First-principles data

Compound & Space group & Case & measured & Theory & V/N [Å3/atom] \\
\hline
Mn2GeCl6 & C2/m & - & - & r2SCAN+rVV10 & 23.6 \\
RuUB$_4$ & Cmmm, No. 65 & +2% [001] uniaxial strain & - & MS-B86bl & 10.0 \\
CoRhCaP$_2$ & I$\bar{4}$m2, No. 119 & under an applied pressure of 8 GPa & - & PBEsol & 13.7 \\
Ni2Nb2Si3Ge & P4mm & - & - & optPBE-vdW & 14.2 \\
Ca6NAsBi2 & Fm-3m & - & - & MACE-MPA-0 (machine-learned potential) & 28.0 \\
ZnAgSc$_2$ & Pmma, No. 51 & +1.5% (001) biaxial strain & - & PBEsol & 19.0 \\
CSe$_2$ & P4$_2$/mnm, No. 136 & relaxed from P41212 & - & LDA & 26.4 \\
TaScS$_4$ & P2/m, No. 10 & - & - & rVV10 & 21.5 \\
C$_{11}$H$_{12}$FIN$_4$O$_3$ & P1, No. 1 & under an applied pressure of 2 GPa & C11H12FIN4O3 (P1) at ambient pressure: volume = 10.30 Å³/atom (293 K, diffraction) & r2SCAN+D3(BJ) & 8.9 \\
AlV$_5$ & C2/m, No. 12 & - & - & BEEF-vdW & 13.8 \\
VTiHf$_4$ & Amm2, No. 38 & - & - & PET-OMat-S (machine-learned potential) & 20.2 \\
In3Al2P2Sb3 & R3m & +2.4% uniaxial strain along [1-100] & - & SOGGA & 28.6 \\
NaBaZnSb & F-43m & - & - & HSE06 & 31.8 \\
NiCoMn$_5$ & R3m, No. 160 & - & - & PBEsol & 10.3 \\
In$_2$CsP & I4$_1$/amd, No. 141 & - & - & PBEsol & 45.2 \\
YAB (YAl3B4O12) & R32 & at 8 GPa & YAl3B4O12 (R32) at ambient pressure: volume = 9.02 Å³/atom (diffraction) & PET-OMat-S (machine-learned potential) & 8.9 \\